Hf3ZrO8 (I-42m), -3% uniaxial strain along [001] by PW91 => calculated smallest direct gap 4.133 eV
monoclinic MgSbF5 (P2_1/c, no. 14), (010) plane strained biaxially by +1.6%, remaining dimensions unchanged by DFT (LDA) => calculated smallest direct gap 4.045 eV
GeTe, 2D slab, strained -1% along both in-plane axes by HSE03 => calculated smallest direct gap 0.748 eV
monoclinic Al3Ga4InN8 (Cm, no. 8), uniaxial ε_[001] = +3%, ε_⊥ = 0 by DFT-PBEsol => calculated smallest direct gap 1.534 eV
InAlPAs (P-4m2), on the lattice of InGaPAs by WC => calculated smallest direct gap 0.810 eV
wurtzite AlN (P63mc) by PBE0@PBE => calculated smallest direct gap 6.187 eV [experimental value: band gap = 6.19 eV (7 K)]
B1 NaF, at 8 GPa by rSCAN => calculated smallest direct gap 7.890 eV [experimental value: NaF (Fm-3m) at ambient pressure: band gap = 11.5 eV (approximate)]
LiNiO6Br (P312) by DFT-r2SCAN => calculated smallest direct gap 1.384 eV
Ga2Al3Sb5 (Imm2), -2.25% biaxial strain in the (100) plane, other dimensions held by DFT-r2SCAN => calculated smallest direct gap 1.286 eV
hexagonal NbCo3Li2O8 (P6_3mc, no. 186), +2.4% strain applied along the [11-20] axis by DFT-PBE (remark: doubtful) => calculated smallest direct gap 0.812 eV
ZrSSe, 2D slab, strained +1.5% along both in-plane axes by optB88-vdW => calculated smallest direct gap 1.256 eV
alpha-quartz SiO2 (P3_221, no. 154), +2% strain applied along the [1-100] axis by DFT-HSE06 => calculated smallest direct gap 7.747 eV [experimental value: unstrained SiO2 (P42/mnm): optical gap = 8.75 eV (single crystal, 290 K, optical absorption threshold)]
tetragonal ZrHfSe4 (P-4m2, no. 115) by DFT-PBE => calculated smallest direct gap 0.362 eV
tetragonal Al2PSb (P-4m2, no. 115) by DFT-PBE => calculated smallest direct gap 0.612 eV
alpha-AlLiO2 (R-3m, no. 166) by GW (G0W0 from PBE) => calculated smallest direct gap 9.363 eV
hexagonal YAgO2 (P6_3/mmc, no. 194) by HSE06@PBE => calculated smallest direct gap 4.402 eV
rhombohedral LuInO3 (R32, no. 155), lattice fixed to that of GaLuO3 by r²SCANh => calculated smallest direct gap 4.424 eV
trigonal Ti2HfPb3O9 (P-3m1, no. 164) by DFT-PBEsol => calculated smallest direct gap 2.180 eV
tetragonal SrBaO2 (P4/mmm, no. 123) by HSE06@PBE => calculated smallest direct gap 3.877 eV
Mo3WO12, 2D slab, uniaxial strain of +0.5% in the sheet plane, transverse to the shortest primitive vector by HSEsol => calculated smallest direct gap 1.911 eV
tetragonal SnPbCs2Br6 (P4/mmm, no. 123), (110) plane strained biaxially by +2.4%, remaining dimensions unchanged by PBE0 => calculated smallest direct gap 2.639 eV
monoclinic Zn2GeSiN4 (Pc, no. 7) by HSE06@PBE => calculated smallest direct gap 3.873 eV
CdZn2S3 (P3m1), -2.4% uniaxial strain along [1-100] by HSE06@PBE => calculated smallest direct gap 2.359 eV
trigonal AlGaCu2O4 (P-3m1, no. 164), +1% isotropic strain within the (0001) plane by GW (G0W0 from PBE) => calculated smallest direct gap 3.253 eV
cubic ZnLu2S4 (Fd-3m, no. 227), lattice fixed to that of Lu2CdS4 by HSE06@PBE => calculated smallest direct gap 1.820 eV [experimental value: unstrained ZnLu2S4 (olivine type, Pnma): band gap = 3.7 eV]
Ge2SbS2I3 (Cmcm), at 2 GPa by DFT (LDA) => calculated smallest direct gap 0.629 eV
monoclinic AlGa2N3 (Cc, no. 9), -3% isotropic strain within the (001) plane by PBE0@PBE => calculated smallest direct gap 4.484 eV [experimental value: AlGa2N3 (alloy, P63mc): band gap = 4.09 eV (film, photoluminescence peak)]
zinc-blende AlP (F-43m), -3% biaxial strain in the (110) plane, other dimensions held by HSE06@PBE => calculated smallest direct gap 4.336 eV [experimental value: unstrained AlP (zincblende, F-43m): smallest direct gap = 3.58 eV (300 K)]
anti-Ruddlesden-Popper Ca4Sb2O (I4/mmm, no. 139), -2% isotropic strain within the (001) plane by DFT-PBEsol => calculated smallest direct gap 1.011 eV
K4Cl3Br (R-3m), +2% biaxial strain in the (0001) plane by DFT-r2SCAN => calculated smallest direct gap 5.240 eV
trigonal AlGa5P6 (P3m1, no. 156), under +4.5% shear between [0001] and [1-100] by HSE06@PBE => calculated smallest direct gap 2.436 eV
Pb2HfTiO6 (P4mm), +0.75% biaxial strain in the (100) plane by r²SCANh => calculated smallest direct gap 4.020 eV